Computed values

| crystal | space group | case | functional | remark | result | observed |
|---|---|---|---|---|---|---|
| MgRh2Al | Fm-3m, cubic | - | LDA | - | electronic density of states near the Fermi level (within about 0.2 eV) 0.278 states/eV per atom; ⟨vF⟩ 8.363 10⁵ m/s | - |
| Ba2NiCuAs2 | P-6m2, hexagonal | - | sX-LDA | - | electronic density of states near the Fermi level (within about 0.2 eV) 0.200 states/eV per atom | - |
| NaFePb2O6 | R3, rhombohedral | - | PBEsol | - | electronic density of states near the Fermi level (within about 0.2 eV) 0.415 states/eV per atom; spin polarisation near the Fermi level -54.87 %; largest on-site spin moment 1.504 μB | - |
| Ir | - | +1.6% uniaxial strain along [110] | rMS-RPBEl | - | electronic density of states near the Fermi level (within about 0.2 eV) 0.884 states/eV per atom; ⟨vF⟩ 8.021 10⁵ m/s; direction-averaged ωp 10.66 eV; bulk resistivity × MFP, directional mean 3.731 10⁻¹⁶ Ω m²; strain-induced change in total energy 6.836 meV per atom; uniaxial stress σ (positive in tension) 9.629 GPa | Ir (Fm-3m): product of resistivity and mean free path = 3.8 10⁻¹⁶ Ω m² (film, 295 K, by Fuchs' model, Fuchs-Sondheimer fit of resistivity against thickness) |
| Zr2AuB2 | Cmmm, orthorhombic | on the lattice of Ti2AuB2 | r2SCAN | - | electronic density of states near the Fermi level (within about 0.2 eV) 0.319 states/eV per atom; direction-averaged ωp 5.154 eV; bulk resistivity × MFP, directional mean 12.13 10⁻¹⁶ Ω m² | - |
| Ca2PtNi3 | R-3m, rhombohedral | - | HSE06 | - | electronic density of states near the Fermi level (within about 0.2 eV) 0.433 states/eV per atom | - |
| CoGe2 | Pnnm, orthorhombic | - | optPBE-vdW | - | electronic density of states near the Fermi level (within about 0.2 eV) 0.565 states/eV per atom | - |
| ordered Ba0.5Sr0.5ZnSi | P-3m1, trigonal | - | r2SCAN+SOC | - | electronic density of states near the Fermi level (within about 0.2 eV) 0.229 states/eV per atom | - |
| SrZn2SnSi | I4mm | - | PBEsol | - | electronic density of states near the Fermi level (within about 0.2 eV) 0.233 states/eV per atom; direction-averaged ωp 4.112 eV; free-carrier plasma energy in the ab plane 4.548 eV; Drude plasma energy ħω_p along the c axis 3.055 eV; bulk resistivity × MFP, directional mean 24.44 10⁻¹⁶ Ω m²; resistivity–mean free path product in the basal plane 20.76 10⁻¹⁶ Ω m² | - |
| AgSn2 | Fm-3m | - | HSE06 | doubtful | electronic density of states near the Fermi level (within about 0.2 eV) 0.496 states/eV per atom; ⟨vF⟩ 11.38 10⁵ m/s | - |
| TaRhRu2 | I-4m2 | - | PBEsol | - | electronic density of states near the Fermi level (within about 0.2 eV) 0.885 states/eV per atom; ⟨vF⟩ 4.187 10⁵ m/s; GH 148.1 GPa; modulus of elasticity (Hill average) 381.2 GPa; C11 412.6 GPa; C12 248.3 GPa | - |
| VMo | P4/nmm, tetragonal | - | r2SCAN | - | electronic density of states near the Fermi level (within about 0.2 eV) 0.735 states/eV per atom; ⟨vF⟩ 5.642 10⁵ m/s; direction-averaged ωp 7.248 eV; free-carrier plasma energy in the ab plane 7.345 eV; Drude plasma energy ħω_p along the c axis 7.049 eV; bulk resistivity × MFP, directional mean 6.496 10⁻¹⁶ Ω m² | - |
| orthorhombic SrCuO2 | - | -3% biaxial strain in the (010) plane | r2SCAN+SOC | doubtful: a missing or small moment may come from starting with too little spin, or none | electronic density of states near the Fermi level (within about 0.2 eV) 0.173 states/eV per atom | - |
| 1T-NbTe2 | P-3m1 | -1.5% uniaxial strain along [1-100] | rev-vdW-DF2 | - | electronic density of states near the Fermi level (within about 0.2 eV) 0.690 states/eV per atom; ⟨vF⟩ 4.221 10⁵ m/s; strain-induced change in total energy 1.672 meV per atom; uniaxial stress σ (positive in tension) -1.325 GPa | - |
| CuAl6 | C2/m, monoclinic | - | HSE06 | - | electronic density of states near the Fermi level (within about 0.2 eV) 0.336 states/eV per atom | - |
| RhAgCu4 | F-43m | - | LAK | - | electronic density of states near the Fermi level (within about 0.2 eV) 0.426 states/eV per atom | - |
| Ti3Mo2Pt | P4/mmm, tetragonal | at 6 GPa | MS2 | - | electronic density of states near the Fermi level (within about 0.2 eV) 0.988 states/eV per atom | - |
| Hf2GeN | P6_3/mmc, hexagonal | - | LDA (VWN) | - | electronic density of states near the Fermi level (within about 0.2 eV) 0.366 states/eV per atom | - |
| Ti2WCu | Fm-3m, cubic | - | HSE06 | - | electronic density of states near the Fermi level (within about 0.2 eV) 0.609 states/eV per atom; ⟨vF⟩ 4.500 10⁵ m/s; GH 67.22 GPa; modulus of elasticity (Hill average) 178.5 GPa; C11 248.6 GPa; C12 134.8 GPa | - |
| SmAs2O4Br | P4/mmm, tetragonal | - | mBEEF | - | electronic density of states near the Fermi level (within about 0.2 eV) 0.535 states/eV per atom; spin polarisation near the Fermi level 99.33 %; largest on-site spin moment 5.040 μB | - |
| Ni2In-type Zr2Al | - | - | PBEsol | - | electronic density of states near the Fermi level (within about 0.2 eV) 0.917 states/eV per atom | - |
| Co4Pd | Immm | - | LDA | - | electronic density of states near the Fermi level (within about 0.2 eV) 1.163 states/eV per atom; spin polarisation near the Fermi level -73.47 %; largest on-site spin moment 1.715 μB | - |
| TiNbAlN | P-6m2 | - | HSE06 | - | electronic density of states near the Fermi level (within about 0.2 eV) 0.348 states/eV per atom | - |
| InPb | P4/mmm, tetragonal | on the lattice of InSn | AM05 | - | electronic density of states near the Fermi level (within about 0.2 eV) 0.464 states/eV per atom; ⟨vF⟩ 11.87 10⁵ m/s | - |